{"formula": "CoIr2O6", "sg": "C2/c", "xc": "PBE+U", "E_f [eV atom⁻¹]": -1.03}
{"formula": "rock-salt RbCl", "sg": "Fm-3m", "xc": "PET-OMat-S (machine-learned potential)", "average volume per atom [A^3/atom]": 37.6, "observed": "volume = 35.63 Å³/atom (diffraction)"}
{"formula": "Al2SbAs", "sg": "P-4m2", "xc": "GGA-PBEsol", "effective mass of electrons [m_0]": 0.12}
{"formula": "Fe3Sn", "sg": "Pm-3m", "xc": "revTPSS", "calculated band gap Eg [eV]": 0.00}
{"formula": "Zn2Cd4SSe5", "sg": "P3m1", "case": "(0001) in-plane biaxial strain of -1%", "xc": "LAK", "effective mass of electrons [m_0]": 0.14}
{"formula": "VNbCN", "sg": "P3m1", "xc": "LDA", "average volume per atom [A^3/atom]": 9.4}
{"formula": "AlLaPbO4", "sg": "I4mm", "xc": "GGA-PBEsol", "ρ_calc [g/cc]": 8.119, "avg. NN distance rNN [Å]": 2.091, "a-axis lattice constant [Å]": 3.771, "lattice parameter c [Å]": 12.57, "mean distance d_avg of the 9 nearest atoms from the Pb site [Å]": 2.667}
{"formula": "Al8Fe4Y", "sg": "I4/mmm", "case": "(001) in-plane biaxial strain of -1.6%", "xc": "GGA-PBEsol", "magnetization M [Bohr magnetons per atom]": 0.37}
{"formula": "In8PAs7", "sg": "I-42m", "case": "(110) in-plane biaxial strain of -0.75%", "xc": "GGA-PBEsol", "average volume per atom [A^3/atom]": 27.6}
{"formula": "m-hafnium oxide", "case": "P = 6 GPa", "xc": "GGA-PBEsol", "lowest zone-center optical phonon frequency (negative if imaginary) [cm⁻¹]": 137.0, "one-third of the trace of the high-frequency dielectric tensor": 4.945, "zero-frequency electronic refractive index (directional average)": 2.224, "observed": "HfO2 (monoclinic, P21/c): refractive index = 2.01 (film, at 550 nm, spectroscopic ellipsometry); HfO2 (phase not stated) at ambient pressure: electronic permittivity = 4 (refractive index squared)"}
{"formula": "Cr2WNbN2", "sg": "P4/nmm", "case": "+1.5% equibiaxial strain in (100), other strain components zero", "xc": "GGA-PBEsol", "DOS within ~0.4 eV of EF [states/eV per atom]": 0.451, "strain energy per atom [meV/atom]": 10.86, "mean in-plane stress (negative in compression) [GPa]": 10.15}
{"formula": "MnNaKO2", "sg": "Cccm", "xc": "PBE+U", "a-axis lattice constant [Å]": 9.458, "b lattice parameter [Å]": 9.831, "lattice parameter c [Å]": 7.034}